Simulation summary

| Crystal | Space group | System | experiment | Functional | Theoretical electronic band gap [eV] |
|---|---|---|---|---|---|
| LiO | P-62m, hexagonal | under an applied pressure of 6 GPa | LiO (P63/mmc) at ambient pressure: optical gap = 3.0 eV (powder, 295 K, UV/Vis diffuse reflectance) | LDA | 1.76 |